DFT results

1. Pb2SeTe (101) surface in P4/nmm, 8.4 Å thick film: HSE06 mean nearest-neighbour (NN) spacing 2.930 angstrom, z_max − z_min of the slab's atomic positions 7.798 angstrom, smallest interatomic separation 2.769 angstrom
2. Zn2Sn2P3Sb in C2: HSE06 computed width of the largest electronic gap close to EF 1.061 eV, computed energy separation between the highest filled and lowest empty states 1.061 eV
3. tetragonal zircon BiVO4 in I41/amd, Er substituting for Bi, 1 in 6: PBEsol substitution energy E_sub -5.35 eV
4. Cu2SiS3 (010) surface in Imm2, 10.8 Å thick film: PET-OMat-S+D3(BJ) (machine-learned potential) γ_surf 0.58 J m-2
5. Ruddlesden–Popper Sr3V2O7 in I4/mmm, bromine atom occupying an oxygen lattice site (Br_O) (site 2 of 3), 1/28 substitution: r²SCAN (remark: doubtful: the cells may be in different spin or electronic states, so their differences needn't come from the stated change) lattice parameter along the a axis 3.878 angstrom, c lattice constant 20.57 angstrom, relative change in volume per atom 5.104 %
6. NbTi5Si6 in Immm, neutral Nb-on-Ti antisite (site 1 of 3), 24-atom cell: GAM N(E) within ~0.4 eV of EF 0.604 states/eV per atom
7. GaTaO4 (001) surface in C2/m, 6.4 Å thick film: PBEsol E_vac − E_VBM 6.96 eV
8. Sr3FeN3 in P63/m, Ba substituting for Sr, 1 in 12: HSE06 (remark: doubtful: it includes the strain energy of another functional's geometry) substitution energy E_sub 0.29 eV
9. Sn2SbSe4 in Fdd2: PET-OMAD-S (machine-learned potential) GH 15.01 GPa, Young's modulus (Voigt–Reuss–Hill average) 40.50 GPa, Hill-averaged Poisson ratio 0.349, polycrystalline P-wave velocity 3.349 km/s, S-wave velocity of the polycrystalline material 1.612 km/s, θD from elastic constants 178.3 K
10. Co2Ga2Ge (10-10) surface in P-3m1, 3.4 Å thick film: WC N(E) within ~0.2 eV of EF 0.855 states/eV per atom
11. V5WRu4 in P4/mmm, (110) surface, 8.5 Å film: r2SCAN+SOC work function 4.77 eV
12. L12 FePd3, platinum atom occupying an iron lattice site (Pt_Fe), 1/8 substitution: LDA (remark: doubtful: it includes the strain energy of another functional's geometry) substitution energy E_sub -0.12 eV
13. BeP2 (001) surface in C2/c, 7.5 Å thick film: r²SCAN γ_surf 1.49 J m-2
14. Ti3TaGe2Si6 in C222, neutral titanium vacancy defect (v_Ti) (next to 4 Ge and 6 Si), 48-atom supercell, referenced to the pure elements: r2SCAN+D3(BJ)-ATM+SOC energy of formation 3.71 eV
15. Au3InBiSb in Amm2: rSCAN N(E) within ~0.4 eV of EF 0.350 states/eV per atom
16. Fe2Rh6B (111) surface in Fm-3m, 17.9 Å thick film: HSE06 N(E) within ~0.2 eV of EF 0.440 states/eV per atom, spin polarization around the Fermi energy 19.14 %, largest atomic spin magnetic moment 3.803 μ_B
17. NaHoS2 in R-3m: PBEsol (remark: not the ground state) lattice parameter along the a axis 3.927 angstrom, c lattice constant 19.64 angstrom, theoretical density 4.784 g/cm^3, mean nearest-neighbour (NN) spacing 2.753 angstrom, smallest interatomic separation 2.707 angstrom; vs experimental value: a = 3.949, c = 19.86 Å (powder, diffraction)
18. Ti3Ru8Al5 in I4mm, zinc atom occupying an aluminum lattice site (Zn_Al) (site 1 of 5), 1/10 substitution: PBEsol N(E) within ~0.4 eV of EF 0.714 states/eV per atom
19. Ag2GeS3 in Cmc21, cadmium atom occupying a silver lattice site (Cd_Ag), doped with 8.33% cadmium: r²SCAN lattice parameter along the a axis 11.75 angstrom, lattice constant b 7.008 angstrom, c lattice constant 6.591 angstrom, average bond length at the dopant site (4 nearest neighbors) 2.559 angstrom, relative change in volume per atom 1.077 %
20. CoSeBr in C2/m: rVV10 bulk modulus B0 38 GPa
21. Mg7Zn2Al2 (010) surface in C2/m, 8.2 Å thick film: HSE06 computed band gap 0.00 eV
22. Sr6ZrO8 in Fm-3m: rigid-ion Morse (force field) polycrystalline P-wave velocity 5.174 km/s, S-wave velocity of the polycrystalline material 2.945 km/s, θD from elastic constants 373.8 K
23. Ti4V9 in R-3m, neutral vanadium vacancy defect (Va_V) (14-fold site), Ti-rich environment, 52 atoms per supercell: MACE-MPA-0 (machine-learned potential) (remark: doubtful) energy of formation 2.12 eV
24. TiIr4Zn2Ga in P4/mmm, Hf substituting for Ti, 1 in 4: SOGGA N(E) within ~0.4 eV of EF 0.202 states/eV per atom
25. RuIr3 in R-3m: PET-OMat-S (machine-learned potential) volume per atom 14.3 Å³ per atom
26. ScTl5S4 in C2/m, atomically thin sheet, 2-layer slab: LDA (remark: doubtful: the cells may differ in a second way, such as a distortion that only some of them made, so their differences needn't come from the stated change) directionally averaged hole effective mass (harmonic mean) 0.326 mₑ
27. Pt3Ni2Al (010) surface in Cmmm, 5.8 Å thick film: HSE06 (remark: doubtful: the cells may be in different spin or electronic states, so their differences needn't come from the stated change) largest atomic spin magnetic moment 1.477 μ_B
28. SrV2O5 in P21/m, neutral oxygen vacancy defect (Va_O) (next to 1 V), 32-atom supercell: r2SCAN+D3(BJ)-ATM net spin magnetisation per cell 2 μ_B, largest atomic spin magnetic moment 1.856 μ_B
29. Hf10Ga6C in P-31m, neutral interstitial gallium (Ga_i), 34-atom supercell, referenced to the pure elements: HSE06 (remark: doubtful: it includes the strain energy of another functional's geometry) energy of formation 1.01 eV
30. Pd2AuCu2, (001) film, about 9 Å thick ({110} on the underlying tetragonal axes): rVV10 N(E) within ~0.2 eV of EF 0.472 states/eV per atom
31. LaAgOSe in P4/nmm: MACE-MPA-0 (machine-learned potential) bulk modulus B0 68 GPa
32. HfZr3Se6 in R3: r²SCAN N(E) within ~0.4 eV of EF 0.449 states/eV per atom, excess enthalpy over a mechanical mixture of R-3 Hf2Se3 and R-3 Zr2Se3 -1.990 meV per atom